## Cd4As2Br3 (space group #205)
optB88-vdW results
ΔHf: -0.52 eV/atom

## pyrite CoS2
OFR2 results
atomic volume: 13.7 Å³/atom
measured: volume = 14.16 Å³/atom (295 K, diffraction)

## rock-salt PbSe (space group Fm-3m)
DFT-r2SCAN results
remark: without LO-TO splitting
highest Γ-point phonon frequency: 29 cm^-1
measured: zone-centre TO phonon = 44 cm⁻¹ (300 K)

## thenardite-type Cd2SiO4
PBEsol, Reuss's bound at 300 K, on the crystal relaxed again in that results
bulk modulus B: 109 GPa
measured: bulk modulus = 119.2 GPa (single crystal, 298 K, single-crystal X-ray diffraction in a diamond-anvil cell to 9.51 GPa)

## defect chalcopyrite CdIn2Te4, geometry optimized at the r²SCAN+rVV10 level
G0W0 from r2SCAN results
theoretical Eg (direct): 1.90 eV
measured: smallest direct gap = 1.25 eV (293 K, unpolarized, optical absorption)

## alunite (KAl3(SO4)2(OH)6)
B3LYP, Reuss's bound, as under hydrostatic pressure results
bulk modulus B: 44 GPa

## Fe2P-type Pt2Ge (space group #189)
DFT-PBE results
lattice constant a: 6.821 angstrom
c: 3.546 angstrom
measured: a = 6.683, c = 3.527 Å (Fe2P type)

## rocksalt RbBr
DFT-PBE results
atomic volume: 43.2 Å³/atom
measured: volume = 40.65 Å³/atom (diffraction)

## A15 V3Ge
rVV10 results
spin moment of vanadium: 0.00 Bohr magnetons

## kyawthuite (BiSbO4) (space group #15)
HSE06+D3 results
static dielectric constant κ: 19.7
measured: static permittivity = 20.1 (powder, dielectric measurement at 1 MHz)

## Cs2HgSn3S8 (space group P212121)
HSEsol results
theoretical Eg (direct): 2.76 eV
measured: band gap = 2.72 eV (orthorhombic)

## beta-MgMoO4
HSE06+D3 results
remark: D3 may have made this false
theoretical Eg (direct): 5.42 eV
measured: band gap = 4.97 eV (single crystal, optical absorption edge)